Simulation summary

Calculations on tetragonal TiIr3 in #139 with PET-OMAD-S (machine-learned potential) yield a V/N of 14.1 A^3/atom. When TiIr3 (Pm-3m) is measured, the volume is 14.36 Å³/atom (diffraction).

With PBE, we obtain for Cs2AgSbCl6 double perovskite in Fm-3m (at 6 GPa) a V/N of 27.4 A^3/atom. Experiment gives Cs2AgSbCl6 (Fm-3m) at ambient pressure a volume of 30.32 Å³/atom (213 K, diffraction).